DFT results

SevenNet-l3i5 (machine-learned potential) run on Ni-Cu-Al compound Ni2Cu3Al3 (P-62m, no. 189) (remark: without LO-TO splitting) finished: top zone-centre optical mode = 373 cm^-1
LAK run on η-Hf3N2 finished: DOS within ~0.2 eV of EF = 0.227 states/eV per atom
HSE06 run on InCdF3 (Pm-3m) finished: formation enthalpy = -2.0 eV per atom
PET-MAD-S 1.6+D3(BJ) (machine-learned potential) run on Na-Li-Bi compound Na2LiBi (P6_3/mmc, no. 194) finished: atomic volume = 26 A^3/atom
r²SCAN run on BeS (P42/mnm), +4.5% biaxial strain in the (001) plane finished: atomic volume = 16 A^3/atom
PBEsol run on BaMgGeSe4 (P4/nbm, no. 125) finished: ΘD (elastic) = 173.7 K
r2SCAN+D3(BJ)-ATM run on Hf-Sc-Ta-Ga compound HfSc3Ta4Ga4 (I4mm, no. 107), ε = -4.5% along [100], all other strain components zero finished: DOS within ~0.4 eV of EF = 0.668 states/eV per atom, energy relative to the unstrained structure = 37.05 meV/atom, σ_uniaxial (tensile > 0) = -14.50 GPa
LDA run on Ag-Zr-Zn compound AgZrZn2 (Amm2, no. 38), constrained to the MgZrZn2 lattice finished: DOS within ~0.2 eV of EF = 0.584 states/eV per atom, average Fermi velocity = 3.959 10⁵ m/s
N12 run on TiMo7 (P4/mmm), -2% biaxial strain in the (001) plane finished: atomic volume = 15 A^3/atom
r²SCAN run on ordered Al0.8Ga0.2N (Immm, no. 71), biaxially strained by -1.2% in the (001) plane finished: unit-cell edge length a = 2.847 Å, lattice parameter b = 4.027 Å, lattice constant c = 14.48 Å, density = 4.955 g/cm^3, average nearest-neighbour interatomic distance = 2.008 Å, shortest Ga nearest-neighbour distance = 2.013 Å
vdW-DF-cx run on Sr2SBr2 (R-3m) finished: c13 = 9.55 GPa, c33 = 20.80 GPa, c44 = 7.51 GPa, Poisson's ratio (Hill) = 0.251
HSE06 run on Ga3Sb3Te4Se2 (P-1, no. 2) finished: formation enthalpy = -0.2 eV per atom
LDA run on tin disulfide (Fd-3m, no. 227), -3.6% axial strain in the [001] direction finished: calculated E_gap = 0.7 eV; vs measured: unstrained SnS2 (berndtite, P-3m1): band gap = 2.1 eV
PBEsol run on zinc selenide (P3m1, no. 156), +3% biaxial (0001) strain at constant perpendicular cell length finished: energy relative to the unstrained structure = 18.14 meV/atom, ⟨σ∥⟩ (tension positive) = 4.052 GPa
PBEsol run on V-Ga compound V5Ga (Cmmm, no. 65) finished: ΘD (elastic) = 424.9 K
r²SCAN run on Mo3AlCN (P-3m1, no. 164) finished: formation enthalpy = -0.1 eV per atom
r²SCAN run on TiAl3-type NbGa3, +0.8% axial strain in the [001] direction finished: atomic volume = 16 A^3/atom; vs measured: unstrained NbGa3 (I4/mmm): volume = 15.69 Å³/atom (diffraction)
PBEsol run on BePb3STe3 (R3m, no. 160) finished: atomic volume = 33 A^3/atom
SCAN run on Hf-Au compound HfAu (P4/mmm, no. 123) finished: in-plane ρλ product = 5.908 10⁻¹⁶ Ω m², ρ0 × λ (∥ c) = 8.715 10⁻¹⁶ Ω m²
optB88-vdW run on Pb3HgS4 (lead mercury sulfide) (P4/mmm, no. 123) finished: DOS within ~0.2 eV of EF = 0.081 states/eV per atom
HSE12 run on tantalum monosulfide (P-6m2, no. 187) finished: DOS within ~0.2 eV of EF = 0.442 states/eV per atom, average Fermi velocity = 8.792 10⁵ m/s
PBEsol run on BaAg4As2 (barium silver arsenide) (R-3m, no. 166) finished: DOS within ~0.2 eV of EF = 0.130 states/eV per atom, isotropic shear modulus μ (Hill approximation) = 20.17 GPa, isotropic Young's modulus in the Voigt–Reuss–Hill (VRH) scheme = 55.19 GPa, c11 = 131.8 GPa, c12 = 63.05 GPa, c13 = 38.93 GPa
HSE06 run on CdZnSi2SbP3 (P1, no. 1), 4 GPa finished: calculated minimum direct band gap = 1.536 eV
r2SCAN+SOC run on Ti-Pt-Cu compound TiPtCu4 (F-43m, no. 216) finished: formation enthalpy = -0.3 eV per atom